DFT results

ZnCd2Te3 (space group Imm2, #44), -3% biaxial strain in the (010) plane, other dimensions held; PBEsol; lowest Γ-point phonon frequency excluding acoustic modes (imaginary reported as negative) 30.04 1/cm
HfNb3N4 (space group R-3m); PET-MAD-S 1.6 (machine-learned potential); Hill-averaged shear modulus GH 89.70 GPa; E_Hill 239.9 GPa; elastic stiffness coefficient c11 365.1 GPa; elastic stiffness coefficient c12 153.9 GPa; elastic stiffness coefficient c13 216.6 GPa; elastic stiffness coefficient c33 311.7 GPa
AlGaCO (space group R3m), at 20 GPa; PBEsol; ΔV/V0 -11.57 %
SnHfS4 (space group P3m1, #156), +1% biaxial strain in the (0001) plane; PBE; calculated energy gap 1.01 eV
Ir2Ni2GeSi3 (space group Pm); PBEsol; density of states within about 0.2 eV of the Fermi energy 0.277 states/eV per atom
KBBF (Be2KBO3F2) (space group R32, #155); PBE0@PBE; calculated minimum direct energy gap 8.553 eV; vs experimental value: optical gap = 8.43 eV (UV absorption edge)
copper cobaltite (space group Fd-3m, #227), +1.6% biaxial strain in the (001) plane; PBE; largest single-site spin moment (m_max) 0.270 Bohr magnetons; E_strained − E_unstrained 2.270 meV atom⁻¹; half-trace of the in-plane stress tensor (compression negative) 2.635 GPa
InCsCl2 (space group Cmcm, #63); PET-OMAD-S (machine-learned potential); E_f -1.35 eV/atom
W2Mo2S3Te5 (space group Pm), -1.5% uniaxial strain along [100]; PET-MAD-S 1.6+D3(BJ) (machine-learned potential); E_strained − E_unstrained 2.047 meV atom⁻¹; uniaxial tensile stress (negative in compression) -1.898 GPa
Sn3PbO4, sheet; optB86b-vdW (remark: doubtful); conduction band minimum below the vacuum level 2.91 eV
YFe2Si2 (space group I4/mmm, #139); PBEsol; ρ × λ parallel to the c axis 8.222 10⁻¹⁶ Ω m²
HgCd2F6 (space group Immm, #71), +2% biaxial strain in the (100) plane, other dimensions held; LDA; ⟨dNN⟩ 2.335 Å; d_min(Cd–first shell) 2.325 Å; longest Cd–X distance (X = first-shell neighbor) 2.348 Å
scandium aluminate (space group R3, #146); PBEsol; E_f -3.27 eV/atom
ordered Hf0.5Zr0.5GeO4 (space group I-4m2, #119), -4.5% biaxial strain in the (001) plane; PBE; calculated minimum direct energy gap 4.345 eV
Co6WTi (space group P4/mmm, #123); MACE-MPA-0 (machine-learned potential); elastic stiffness coefficient c44 155.7 GPa
ordered Ti0.75Hf1.25C (space group P3m1, #156); PET-OMat-S (machine-learned potential); lowest Γ-point phonon frequency excluding acoustic modes (imaginary reported as negative) 29.48 1/cm
PbRbIClBr (space group Pmmm, #47); PBEsol; reciprocal of the direction-averaged inverse hole effective mass 0.129 m₀
rock-salt TiN (space group Fm-3m); PBE; atomic volume 9.7 Å3/atom; vs experimental value: volume = 9.49 Å³/atom (diffraction)
Ta3ZrC4 (space group R-3m, #166); r2SCAN; atomic volume 11.6 Å3/atom
defect chalcopyrite mercury indium selenide, -1.5% biaxial strain in the (001) plane; PBE (remark: without LO-TO splitting); highest phonon wavenumber at q = 0 (without LO–TO splitting) 205 1/cm
Pt2HfSe6 (space group P-3m1, #164); vdW-DF (remark: doubtful: it includes the strain energy of another functional's geometry); E_f -0.60 eV/atom
PtCoSi2 (space group P21, #4); PBEsol; E_f -0.53 eV/atom
rhombohedral LaGaO3 (space group R-3c), -1.5% biaxial strain in the (0001) plane; MACE-MPA-0 (machine-learned potential); atomic volume 11.9 Å3/atom; vs experimental value: unstrained LaGaO3 (R-3c): volume = 11.91 Å³/atom (diffraction)
Al2PAs (space group R3m); PBE+D3(BJ) (remark: without LO-TO splitting); highest phonon wavenumber at q = 0 (without LO–TO splitting) 425 1/cm
In2GeSiO7 (space group Cm), +3% biaxial strain in the (001) plane; PBE; electron band mass 0.27 m₀
PtSnSe4, ultrathin sheet, +2.4% uniaxial strain in its plane, at right angles to a shortest lattice vector, other dimensions held; PBE0@PBE; calculated minimum direct energy gap 2.396 eV
Ti2CN (space group Pmmn, #59); MACE-MPA-0 (machine-learned potential); atomic volume 9.8 Å3/atom
epsilon-niobium nitride (space group P63/mmc, #194), started as P63/mmc; WC; density of states within about 0.2 eV of the Fermi energy 0.596 states/eV per atom
Heusler AlRu2Ta (space group Fm-3m, #225), at 5 GPa; MS2; atomic volume 14.1 Å3/atom
α-bismuth ferrite, +3% uniaxial strain along [0001]; PBEsol (remark: not the ground state; doubtful); E_strained − E_unstrained 3.012 meV atom⁻¹; uniaxial tensile stress (negative in compression) 3.110 GPa
Ga3AlN2P2 (space group P3m1); MACE-MPA-0 (machine-learned potential); E_f -0.44 eV/atom
SnTaS8 (space group P422, #89); PET-OMat-S (machine-learned potential); E_f -0.26 eV/atom